Crystal & Space group & Method & Remark & Result & lab value \\
\hline
hcp Ru & - & GFN1-xTB (tight binding) & - & shear modulus (Hill average) 145.7 GPa; Young's modulus (Hill average) 356.6 GPa; elastic constant C11 411.9 GPa; elastic constant C12 114.0 GPa; elastic constant C13 106.0 GPa; elastic constant C33 464.9 GPa & shear modulus 190.9 GPa (single crystal, 295 K), Young's modulus 414 GPa (hcp, 293 K, static), C11 563 GPa, C12 188 GPa, C13 168.2 GPa (hcp), C33 624 GPa \\
Ba2YTaO6 & P4/mmm & MACE-MPA-0+D3(BJ) (machine-learned potential) & - & shear modulus (Hill average) 80.59 GPa; Young's modulus (Hill average) 202.1 GPa; elastic constant C11 243.7 GPa; elastic constant C12 99.87 GPa; elastic constant C13 70.70 GPa; elastic constant C33 262.8 GPa & - \\
Co$_2$CuAl$_3$ & #12 & PET-OMat-S (machine-learned potential) & - & shear modulus (Hill average) 61.49 GPa; Young's modulus (Hill average) 159.7 GPa & - \\
HgZn$_5$Se$_2$Te$_4$ & #156 & Stillinger-Weber (force field) & - & shear modulus (Hill average) 23.43 GPa; Young's modulus (Hill average) 62.09 GPa; elastic constant C11 90.37 GPa; elastic constant C12 44.94 GPa; elastic constant C13 41.00 GPa; elastic constant C33 97.61 GPa & - \\
Ni$_2$GeSi & #31 & MACE-MPA-0 (machine-learned potential) & - & shear modulus (Hill average) 63.50 GPa; Young's modulus (Hill average) 166.6 GPa; Poisson's ratio (Hill average) 0.312; longitudinal speed of sound in a polycrystal 5.742 km/s; transverse speed of sound in a polycrystal 3.002 km/s; elastic Debye temperature 426.9 K & - \\
Cd$_2$Zn$_6$S$_7$Se & #8 & PET-MAD-S 1.6 (machine-learned potential) & - & shear modulus (Hill average) 25.99 GPa; Young's modulus (Hill average) 69.16 GPa; Poisson's ratio (Hill average) 0.330; longitudinal speed of sound in a polycrystal 4.790 km/s; transverse speed of sound in a polycrystal 2.411 km/s; elastic Debye temperature 290.1 K & - \\
CSi$_3$O$_8$ & #5 & SevenNet-l3i5+D3(BJ) (machine-learned potential) & - & shear modulus (Hill average) 47.83 GPa; Young's modulus (Hill average) 96.34 GPa & - \\
Ru$_4$SnSi$_3$ & #146 & PBEsol & - & shear modulus (Hill average) 96.40 GPa; Young's modulus (Hill average) 250.6 GPa; elastic constant C11 347.7 GPa; elastic constant C12 154.7 GPa; elastic constant C13 132.5 GPa; elastic constant C33 342.0 GPa & - \\
PdCoSi2 & Pmn21 & MACE-MPA-0 (machine-learned potential) & - & shear modulus (Hill average) 70.56 GPa; Young's modulus (Hill average) 186.3 GPa; Poisson's ratio (Hill average) 0.320; longitudinal speed of sound in a polycrystal 6.186 km/s; transverse speed of sound in a polycrystal 3.184 km/s; elastic Debye temperature 449.0 K & - \\
SnPt3S4 & Pmmm & PET-OMAD-S (machine-learned potential) & - & shear modulus (Hill average) 23.69 GPa; Young's modulus (Hill average) 65.27 GPa & - \\
Mg2YCP & P4mm & PET-OMAD-S (machine-learned potential) & - & shear modulus (Hill average) 50.61 GPa; Young's modulus (Hill average) 125.1 GPa; elastic constant C11 188.6 GPa; elastic constant C12 33.71 GPa; elastic constant C13 57.55 GPa; elastic constant C33 81.49 GPa & - \\
Bi2RuFeO6 & R3 & MACE-MPA-0 (machine-learned potential) & doubtful: the cell's symmetry or starting geometry may have kept it from a lower structure & shear modulus (Hill average) 39.89 GPa; Young's modulus (Hill average) 105.9 GPa; elastic constant C11 172.4 GPa; elastic constant C12 101.3 GPa; elastic constant C13 69.46 GPa; elastic constant C33 122.8 GPa & - \\
ScGaAs$_2$O$_8$ & #81 & MACE-MPA-0 (machine-learned potential) & - & shear modulus (Hill average) 12.16 GPa; Young's modulus (Hill average) 30.41 GPa; elastic constant C11 42.21 GPa; elastic constant C12 -3.02 GPa; elastic constant C13 17.39 GPa; elastic constant C33 42.77 GPa & - \\
PdNi$_7$Ge$_7$Si & #6 & SevenNet-l3i5 (machine-learned potential) & - & shear modulus (Hill average) 38.40 GPa; Young's modulus (Hill average) 105.6 GPa & - \\
Ge2BiInS5 & P3m1 & rVV10 & - & shear modulus (Hill average) 15.36 GPa; Young's modulus (Hill average) 41.02 GPa; elastic constant C11 77.86 GPa; elastic constant C12 49.43 GPa; elastic constant C13 26.07 GPa; elastic constant C33 44.19 GPa & - \\
In$_2$Ga$_3$AlP$_6$ & #156 & GFN1-xTB (tight binding) & - & shear modulus (Hill average) 32.82 GPa; Young's modulus (Hill average) 85.27 GPa; elastic constant C11 115.5 GPa; elastic constant C12 49.31 GPa; elastic constant C13 40.09 GPa; elastic constant C33 148.9 GPa & - \\
chalcopyrite CuGaSe$_2$ & - & WC & - & shear modulus (Hill average) 25.20 GPa; Young's modulus (Hill average) 67.07 GPa; elastic constant C11 86.70 GPa; elastic constant C12 55.61 GPa; elastic constant C13 55.47 GPa & - \\
MnFeSi & P63/mmc & MACE-MPA-0 (machine-learned potential) & - & shear modulus (Hill average) 65.87 GPa; Young's modulus (Hill average) 169.5 GPa; elastic constant C11 289.3 GPa; elastic constant C12 113.0 GPa; elastic constant C13 44.72 GPa; elastic constant C33 232.1 GPa & - \\
TaOS & #65 & SevenNet-0 (machine-learned potential) & - & shear modulus (Hill average) 52.04 GPa; Young's modulus (Hill average) 143.2 GPa & - \\
Cu$_2$ClBr & #166 & PBEsol & - & shear modulus (Hill average) 12.33 GPa; Young's modulus (Hill average) 34.84 GPa; elastic constant C11 84.46 GPa; elastic constant C12 58.77 GPa; elastic constant C13 61.00 GPa & - \\
AgF2H & R-3m & SevenNet-l3i5 (machine-learned potential) & - & shear modulus (Hill average) 4.65 GPa; Young's modulus (Hill average) 13.46 GPa; elastic constant C11 46.13 GPa; elastic constant C12 36.94 GPa; elastic constant C13 40.12 GPa; elastic constant C33 58.33 GPa & - \\
inverse perovskite LiSrH3 & Pm-3m & PET-MAD-S 1.6 (machine-learned potential) & - & shear modulus (Hill average) 47.39 GPa; Young's modulus (Hill average) 99.92 GPa; elastic constant C11 92.86 GPa; elastic constant C12 9.61 GPa; elastic constant C44 51.68 GPa; Poisson's ratio (Hill average) 0.054 & - \\
Sn$_5$Si$_3$ & #215 & LDA & - & shear modulus (Hill average) 38.84 GPa; Young's modulus (Hill average) 95.97 GPa; elastic constant C11 98.66 GPa; elastic constant C12 41.33 GPa; elastic constant C44 47.60 GPa; Poisson's ratio (Hill average) 0.235 & - \\
Mg$_2$SnGeO$_6$ & #146 & MACE-MPA-0 (machine-learned potential) & - & shear modulus (Hill average) 85.04 GPa; Young's modulus (Hill average) 216.2 GPa; elastic constant C11 282.3 GPa; elastic constant C12 114.7 GPa; elastic constant C13 86.11 GPa; elastic constant C33 280.4 GPa & - \\
Zn$_2$HgSeTe$_2$ & #119 & Stillinger-Weber (force field) & - & shear modulus (Hill average) 20.65 GPa; Young's modulus (Hill average) 55.18 GPa; elastic constant C11 76.31 GPa; elastic constant C12 39.38 GPa; elastic constant C13 48.34 GPa; elastic constant C33 82.56 GPa & - \\
SiGe & Pmma & MS2 & - & shear modulus (Hill average) 62.20 GPa; Young's modulus (Hill average) 151.2 GPa & - \\
Sr3Zr2SnO9 & P4/mmm & rigid-ion Morse (force field) & - & shear modulus (Hill average) 98.62 GPa; Young's modulus (Hill average) 248.6 GPa; elastic constant C11 367.2 GPa; elastic constant C12 76.14 GPa; elastic constant C13 77.45 GPa; elastic constant C33 358.1 GPa & - \\
In3GaTeSe3 & Pm & PBE+D3(BJ) & - & shear modulus (Hill average) 15.43 GPa; Young's modulus (Hill average) 38.82 GPa; Poisson's ratio (Hill average) 0.258 & - \\
PtIn4 & Im-3m & LDA & - & shear modulus (Hill average) 29.77 GPa; Young's modulus (Hill average) 79.22 GPa; elastic constant C11 110.2 GPa; elastic constant C12 61.80 GPa; elastic constant C44 34.19 GPa; Poisson's ratio (Hill average) 0.331 & - \\
Ba3HfO5 & I4/mcm & LDA & - & shear modulus (Hill average) 36.73 GPa; Young's modulus (Hill average) 94.97 GPa; elastic constant C11 122.6 GPa; elastic constant C12 34.78 GPa; elastic constant C13 60.82 GPa & - \\
In$_2$PAs & #216 & MACE-MPA-0 (machine-learned potential) & - & shear modulus (Hill average) 24.12 GPa; Young's modulus (Hill average) 63.85 GPa; highest zone-centre vibration of the computed cell 308.1 cm⁻¹; energy relative to the R3m order 0.263 meV/atom; Poisson's ratio (Hill average) 0.324; Vickers hardness (empirical estimate) 3.642 GPa & - \\
beta-InSe & P63/mmc & MACE-MPA-0+D3(BJ) (machine-learned potential) & - & shear modulus (Hill average) 14.24 GPa; Young's modulus (Hill average) 36.85 GPa; elastic constant C11 66.49 GPa; elastic constant C12 26.20 GPa; elastic constant C13 11.87 GPa; elastic constant C33 45.27 GPa & - \\